* IrGe (space group R-3m): PET-OMAD-S (machine-learned potential) ΔHf -0.06 eV per atom; vs measured: IrGe (Pnma): formation enthalpy = -66.2 kJ/mol (by direct synthesis calorimetry)
* AgF2H (space group P6_3/mmc, no. 194): DFT (PBEsol) ΔHf -1.27 eV per atom
* Ga3PAsBi (space group Imm2, no. 44): optB88-vdW ΔHf -0.17 eV per atom
* Rb2TeBr5Cl (space group I4): DFT (r2SCAN) ΔHf -1.34 eV per atom